We ran GGA-PBEsol on rhombohedral K4ZnP2 (R-3m) and found that its lattice parameter along the a axis is 5.577 Å, its c-axis lattice parameter is 25.92 Å, its mass density is 2.025 g cm⁻³, its avg. NN distance rNN is 2.809 Å, its shortest bond length from K to its first coordination sphere is 3.207 Å and its maximum distance from K to its first-shell neighbors is 3.880 Å. When it is measured, a = 5.664, c = 26.101 Å (diffraction).